cesium palladium sulfide (Cs2PdS2) [Cmc21, no. 36] by HSE06 -> theoretical band gap 2.2 eV
Sr2Ba2P2O [I4/mmm, no. 139] by optB88-vdW -> volume 29 Å³ per atom
magnesium tin oxide (Mg3Sn5O8) [P4mm, no. 99], Ge-on-Sn substitution (site 1 of 4), 1 in every 10 substituted by HSE06 -> theoretical widest gap near the Fermi level 1.793 eV, theoretical gap between filled and empty levels 1.793 eV
Mg5La6Ag [Cmmm], (010) surface, 16.5 Å film by BEEF-vdW -> density of states within about 0.2 eV of the Fermi level 1.347 states/eV per atom
Zr2PbC [P63/mmc], (11-20) surface, 5.1 Å film by r2SCAN (remark: doubtful) -> density of states within about 0.2 eV of the Fermi level 0.584 states/eV per atom
rubidium antimonide (RbSb) [P212121, no. 19] by PBEsol -> volume 42 Å³ per atom [lab value: volume = 42.17 Å³/atom (diffraction)]
Pd3Te2Se2 [Cm] by r2SCAN+D3(BJ) -> density of states within about 0.4 eV of the Fermi level 0.407 states/eV per atom, energy of mixing from Pd3Te4 and Pd3Se4 in the R-3m structure 1.821 meV/atom
thorium nickel silicide (ThNiSi) [I41md, no. 109], (110)-oriented surface, slab thickness = 10.0 Å by r2SCAN+rVV10 -> surface energy 1.8 J/m²
La-Ru-Sn compound La3RuSn [P21/m, no. 11] by MACE-MPA-0 (machine-learned potential) -> energy of formation -0.5 eV per atom
yttrium tin telluride (Y3SnTe2) [C2/c, no. 15], I-on-Te substitution (site 2 of 2), 1 in every 12 substituted by PBEsol -> substitution energy 0.9 eV
W3Rh5 [Amm2], Nb substituting for W (site 1 of 3), 1 in 12 by r2SCAN -> density of states within about 0.4 eV of the Fermi level 0.732 states/eV per atom
AcHBrI [R3m, no. 160], Se-on-Br substitution, 1 in every 7 substituted by rev-vdW-DF2 -> lattice constant a 4.332 Å, lattice constant c 21.93 Å, mean distance from the doped site to its 6 nearest neighbours 3.157 Å, change in volume per atom -0.788 %